Calculated properties

compound & symmetry & system & functional & remark & result & expt. \\
\hline
ZrPtPdZn & I-4m2 & - & r2SCAN-L & - & D(E) averaged from about 0.2 eV below to about 0.2 eV above E$_F$ 0.426 states/eV per atom; Fermi-surface average of v$_F$ 2.610 10⁵ m/s & - \\
B1 CaPo & - & - & DFT-r2SCAN & - & cell volume per atom 34.9 Å³ per atom & - \\
Mg$_2$La$_3$Zn & Cmmm, orthorhombic & - & DFT-r2SCAN & - & λ$_e$-ph 0.804; electronic mean free path ℓ at 300 K 2.022 nm & - \\
ScTi$_2$N & Cmmm, orthorhombic & - & PBEsol+DMFT & - & largest local d moment surviving at long times in the paramagnet 0.130 μB; maximum instantaneous local moment of a d shell 1.591 μB; effective mass enhancement 1.165 & - \\
Cd$_3$HgSb$_4$As$_4$ & R3m, rhombohedral & - & DFT-PBEsol & - & formation enthalpy 0.10 eV per atom & - \\
In4GaP5 & I-4 & -3% uniaxial strain along [100] & DFT-r2SCAN & without LO-TO splitting & ω$_{max}$(Γ) 359 1/cm & - \\
H$_6$O$_2$ICl & R3m, rhombohedral & - & r2SCAN+rVV10 & - & cell volume per atom 13.3 Å³ per atom & - \\
ZnScSe$_2$ & R$\bar{3}$m, rhombohedral & lattice fixed to that of MgScSe$_2$ & DFT-HSE06 & without LO-TO splitting & ω$_{max}$(Γ) 285 1/cm & - \\
chalcopyrite CuAlS$_2$ & - & (110) in-plane biaxial strain of +3% & DFT-r2SCAN & without LO-TO splitting & ω$_{max}$(Γ) 424 1/cm & unstrained CuAlS2 (I-42d): highest zone-centre phonon 446 cm⁻¹ (single crystal, 300 K, Raman scattering) \\
In$_4$PSb$_3$ & R3m, rhombohedral & (0001) in-plane biaxial strain of -3% & DFT-r2SCAN & - & strain along the (0001) plane normal 1.822 % & - \\
WPtCu & P4/nmm, tetragonal & - & DFT-HSE06 & - & D(E) averaged from about 0.2 eV below to about 0.2 eV above E$_F$ 0.333 states/eV per atom & - \\
Rb$_3$KSe$_2$ & P$\bar{4}$m2, tetragonal & - & PBE0-1/3 & - & cell volume per atom 42.0 Å³ per atom & - \\
Sn$_2$Ge$_2$SSe$_3$ & Pm, monoclinic & (001) plane strained biaxially by +3%, remaining dimensions unchanged & r2SCAN+rVV10 & - & lowest zone-center optical phonon frequency (negative if imaginary) 34.18 1/cm & - \\
Hf$_3$S$_2$Se$_3$Te & P3m1, trigonal & (0001) in-plane biaxial strain of -1.6% & DFT (LDA) & - & D(E) averaged from about 0.2 eV below to about 0.2 eV above E$_F$ 0.187 states/eV per atom; E$_{strained}$ − E$_{unstrained}$ 5.310 meV/atom; mean in-plane stress (negative in compression) -2.518 GPa & - \\
Fr$_2$LuAgBr$_6$ & Fm$\bar{3}$m, cubic & - & r2SCAN+SOC & - & calculated electronic band gap 3.45 eV & - \\
Cd$_3$ZnS$_3$Te & R3m, rhombohedral & - & DFT-r2SCAN & - & calculated electronic band gap 1.22 eV & - \\